| compound | space group | functional | net magnetization [μB per atom] | experimental value |
|---|---|---|---|---|
| Ba11Sb4Se5 | C2/m | r²SCAN | 0.00 | - |
| K2MnF6 | P-3m1 | r²SCAN | 0.00 | - |
| KCl2 | R-3m | r²SCAN | 0.00 | - |
| Ra2CuWO6 | I4/mmm | r²SCAN | 0.00 | - |
| BaSO4 | C2/c | HSE06 | 0.00 | - |
| Ta3BeB5 | R32 | r²SCAN | 0.00 | - |
| La4Si2Bi | I4/mmm | r²SCAN | 0.13 | - |
| NaSnCl3 | R3c | r2SCAN+rVV10 | 0.00 | - |
| Fe3Se4 | P-42m | r²SCAN | 0.00 | Fe3Se4 (C2/m): saturation moment per atom 0.1286 μB (powder, experimental value quoted from Lambert-Andron 1969) |
| B2 ScZn | - | PBE | 0.00 | - |
| Cs4Ag3F8 | I4/mmm | PBE | 0.00 | - |
| CdAlPS | Pmm2 | r2SCANh | 0.00 | - |
| La2ThSnS6 | P21/m | r2SCAN+rVV10 | 0.00 | - |
| LiGdO2 | Pnma | r²SCAN | 0.00 | - |
| GeO2 | I-4 | PBE | 0.00 | - |
| Zr5Sn3B | P63/mcm | r²SCAN | 0.00 | - |
| LaRhAsO | P4/nmm | PBE | 0.00 | - |
| Na6O(SO4)2 | Fm-3m | r²SCAN | 0.00 | - |
| UGeAs | P4/nmm | r²SCAN | 0.00 | - |
| K2AgFeCl6 | P21/c | r2SCAN+U+rVV10 | 0.00 | - |
| Ta3MoB2 | Fmm2 | PBE | 0.00 | - |
| CaZn2P2 | P-3m1 | PBE | 0.00 | - |
| LiCuO2 | Fd-3m | r2SCAN+rVV10 | 0.50 | - |
| B2O3 | R3m | r²SCAN | 0.00 | - |
| RbCrCl2 | P4/mmm | r²SCAN | 0.00 | - |
| NaHf2NF6 | C2/m | HSE06 | 0.00 | - |
| U3Co13B2 | P6/mmm | r²SCAN | 0.41 | - |
| Na2HgSn | P63/mmc | r²SCAN | 0.00 | - |
| LiAlF4 | Cccm | HSE06 | 0.00 | - |
| MnSb2Te4 | R-3m | r²SCAN | 0.00 | - |
| hR24-WB3 | - | r²SCAN | 0.00 | - |
| NiWO4 | P42/m | PBE | 0.00 | - |